Calculated properties

compound; space group; theory; result; experiment
KZn4(BO3)3; P2/c, #13; PBE0; calculated energy band gap 5.45 eV; -
Heusler Ru2MnGa; Fm-3m, #225; LDA; a 5.863 Å; a = 5.992 Å (L21, 298 K)
CdSc2S4 thiospinel; -; HSEsol; calculated minimum vertical gap between the valence and conduction bands 1.83 eV; band gap = 2.3 eV (spinel)
Li2In2SiSe6; Cc, #9; PBE0; calculated energy band gap 3.18 eV; band gap = 2.54 eV (powder)
nickel sulphate; Cmcm, #63; vdW-DF3-opt2; ΔHf -1.22 eV/atom; formation enthalpy = -213 kcal/mol, or -1.539 eV/atom (298 K, dissociation pressure)
LaCu2; P6/mmm; LDA; "a 4.212 Å; unit cell dimension c 3.732 Å"; a = 4.345, c = 3.819 Å (diffraction)
cubic boron nitride; -; AM05; atomic volume 5.8 Å³ per atom; volume = 5.91 Å³/atom (diffraction)
Dy4GaSbS9; Aea2, #41; optB86b-vdW; ΔHf -1.67 eV/atom; -